Calculated properties

formula	space group	case	observed	method	result
Ca2RuPbO6	P4/mmm	-	-	PBEsol	volume 13.4 Å³/atom
V<sub>6</sub>CN<sub>5</sub>	No. 10	-1% (001) biaxial strain	-	GFN1-xTB (tight binding)	energy relative to the unstrained cell 0.730 meV/atom; mean in-plane stress, positive in tension -2.611 GPa
AlInNSb	No. 160	-1% (0001) biaxial strain	-	LDA	volume 20.6 Å³/atom
ZrHfSe<sub>4</sub>	No. 115	-	-	GW (G₀W₀@PBE)	calculated band gap 0.69 eV
Ta<sub>2</sub>S<sub>5</sub>	No. 65	-	-	PBEsol	bulk modulus 81 GPa
Ag<sub>2</sub>KAsO<sub>4</sub>	No. 121	-	-	r2SCAN	hole mass (harmonic mean over directions) 1.123 m_e
SnPbSSe	No. 25	-3% uniaxial strain parallel to [001]	-	PBEsol	energy relative to the unstrained cell 3.495 meV/atom; uniaxial stress, positive in tension -1.343 GPa
alpha-FeSO4	Cmcm	+1.2% uniaxial strain along [100]	unstrained FeSO4 (Pnma): volume = 11.81 Å³/atom (293 K, diffraction)	MACE-MPA-0 (machine-learned potential)	volume 12.3 Å³/atom